DFT results

crystal	space group	case	method	remark	result	experiment
(001) NaBiSe2 surface	Fd-3m, cubic	12.1 Å thin film	GGA-PBE	-	electron affinity 3.44 eV	-
(100) PtCuAl4 surface	I422, tetragonal	9.1 Å thin film	GGA-PBE	-	work function 4.15 eV	-
(100) ordered Mg0.2Cd0.8Se surface	I-4m2, tetragonal	8.6 Å thin film	GGA-PBEsol	-	ionization energy 5.79 eV	-
TiWCN	P3m1	(11-20) surface, 7.2 Å film	GGA-PBEsol	-	work function 4.24 eV	-
Mg3SbBi	P3m1, trigonal	Li_Mg center (next to 3 Bi and 3 Sb), doped at 1 in 18, biaxially strained by -0.8% in the (0001) plane	PBE+D3(BJ)	doubtful: it includes the strain energy of another functional's geometry	substitution energy -0.18 eV	-
(10-10) ZrN surface	P6_3/mmc, hexagonal	11.1 Å thin film	GGA-PBE	-	surface energy 1.53 J/m2	-
ordered InSe0.5S0.5	P-6m2, hexagonal	As_Se center, site fraction 1/8	DFT-LDA	doubtful: the moment doesn't fit the electron count, so bands are partly filled on this k-mesh	net spin moment of the cell 0.551 μB; largest spin moment on one atom 0.111 μB	-
HfTaSSe3	Cm, monoclinic	isolated sheet, number of layers: 1	PET-OMAD-S (machine-learned potential)	doubtful: it includes the strain energy of another functional's geometry	energy of formation -1.10 eV/atom	-
CdSnS3	R3m, rhombohedral	isolated sheet, number of layers: 1	DFT-LDA	doubtful: it includes the strain energy of another functional's geometry	energy of formation -0.35 eV/atom	-
(010) Cd3SSe2 surface	Imm2, orthorhombic	6.4 Å thin film	GGA-PBE	-	surface energy 0.31 J/m2	-
Ru5Si3	Pbam	-	revTPSS	-	density of states within about 0.4 eV of the Fermi level 0.710 states/eV per atom	-
(010) Al2InGa3Sb6 surface	Cm, monoclinic	13.1 Å thin film	r²SCAN	-	mean distance to the nearest neighbour 2.665 Å; distance between the film's outermost nuclei 11.91 Å; shortest distance between two atoms 2.635 Å	-
SnCdSSe	R3m	sheet, 3 layers	r²SCAN	doubtful	ionization energy 4.89 eV	-
Ti4C3N	Pm-3m	S substituting for N, 1 in 4	r²SCAN	-	substitution energy 2.16 eV	-
RhTe2	Pa-3, cubic	-	GGA-PBEsol	-	volume 22.1 Å³/atom	volume 22.27 Å³/atom (diffraction)
(11-20) NaCrSSe surface	R3m, rhombohedral	7.4 Å thin film	GGA-PBE	-	mean distance to the nearest neighbour 2.473 Å; distance between the film's outermost nuclei 5.806 Å; shortest distance between two atoms 2.284 Å	-